DFT results

Q: What does r2SCAN meta-GGA give for La3GdO6 (Ia-3) (remark: the magnetic order is undecided)?
A: The largest atomic moment is 6.87 μB, the magnetisation is 0.46 T and the lead of parallel spins over the best other order is 0.0 meV per magnetic atom.

Task: estimate the r2SCAN meta-GGA result for the (041) surface of orthorhombic iron aluminum boride (Fe2AlB2) (No. 65).
Answer: work function 4.7 eV

Task: estimate the r2SCAN meta-GGA result for tetragonal niobium(IV) fluoride (No. 139).
Answer: calculated least direct gap 1.17 eV

Q: What does r2SCAN meta-GGA give for tetragonal lithium strontium cobalt oxide (Li2SrCoO4) (No. 121)?
A: The shear modulus is 43 GPa and the Young's modulus is 112 GPa.

Q: What does evGW0 give for double perovskite YBa2SbO6?
A: The calculated band gap is 6.7 eV.

Q: What does r2SCAN meta-GGA give for the (211) surface of NdNiGa (Pnma) (no spin)?
A: The surface energy is 1.2 J/m².

Q: What does r²SCAN+D4 give for the (100) surface of monoclinic zirconium niobium telluride (ZrNbTe4) (No. 12)?
A: The surface energy is 0.1 J/m².

Task: estimate the r2SCAN meta-GGA result for the (010) surface of orthorhombic zirconium tin oxide (Zr2SnO5) (No. 59).
Answer: surface energy 0.4 J/m²

Q: What does the study of a defect (r²SCAN, against HSE06's band edges) give for substitutional vanadium on the Zr site in orthorhombic zirconium(IV) oxide (No. 29)?
A: The defect's formation energy in mid-gap, under the growth that favours it is 1.03 eV.

Q: What does the study of adsorption in BEEF-vdW (on RPBE's structures) give for the (100) surface of B19 MoRh (Pmma) (slab: large)?
A: The spread of the adsorption energy of N over BEEF-vdW's ensemble is 0.23 eV, the spread of the adsorption energy of O over BEEF-vdW's ensemble is 0.20 eV and the spread of the adsorption energy of N less that of O over BEEF-vdW's ensemble is 0.21 eV.

Q: What does r²SCAN+rVV10 give for epsilon-tantalum(III) nitride (No. 189)?
A: The bulk modulus is 333 GPa.
In experiments on it, the bulk modulus is 288 GPa (powder, synchrotron X-ray diffraction in a diamond anvil cell).

Q: What does r²SCAN+rVV10 give for the (10-1) surface of monoclinic nickel rhodium antimonide (NiRhSb6) (No. 12) (spin-paired calculation)?
A: The surface energy is 0.8 J/m².

Q: What does r²SCAN+rVV10 give for trigonal calcium zinc fluoride (Ca2ZnF6) (No. 162)?
A: The magnetic moment is 0.0 μB per atom.

Task: estimate the r2SCAN meta-GGA result for TlV4O10 (C2/m) (remark: the magnetic order is undecided).
Answer: magnetic moment 0.0 μB per atom

Q: What does r2SCAN meta-GGA give for monoclinic AgCa16Si7O32 (No. 8) (remark: the magnetic order is undecided)?
A: The largest atomic moment is 0.67 μB, the magnetisation is 0.04 T and the lead of parallel spins over the best other order is 0.0 meV per magnetic atom.

Q: What does r2SCAN meta-GGA give for orthorhombic In3AsSe3 (No. 25)?
A: The bulk modulus is 30 GPa.